DFT results

With PW91, we obtain for the (100) surface of CsO3Cl in Pmn21 (13.1 Å film) a calculated minimum direct energy gap of 5.243 eV.
Calculations on the (10-10) wurtzite ZnO surface in P6₃mc (5.7 Å film) with PBE0@PBE yield a calculated minimum direct energy gap of 3.709 eV. When bulk ZnO (P63mc) is measured, the band gap is 3.2 eV (bulk).
With DFT-HSE06, we obtain for the (11-20) surface of HgZnSSe in P3m1 (4.0 Å film) a calculated minimum direct energy gap of 2.935 eV.
Calculations on a two-dimensional (2D) nanosheet of Sn₂S₃Se in Cm (2 layers) with r2SCAN+rVV10 yield a calculated minimum direct energy gap of 1.393 eV.
Calculations on the (110) surface of BN in F-43m (5.1 Å film) with DFT-PBEsol yield a calculated minimum direct energy gap of 3.218 eV. Experimentally, BN (hexagonal layered, P63/mmc) has a smallest direct gap of 6.36 eV (film, 300 K, photocurrent excitation spectroscopy).
With revTPSS, we obtain for the (010) Ga₂AlAs₃ surface in Imm2 (12.2 Å film) a calculated minimum direct energy gap of 1.343 eV.
With HSE06@PBE, we obtain for baddeleyite-type TaNO a calculated minimum direct energy gap of 3.532 eV. As measured, it has a smallest direct gap of 2.67 eV (powder, optical).
With revTPSS, we obtain for SrCd₂As₂ in P-3m1 a calculated minimum direct energy gap of 0.371 eV.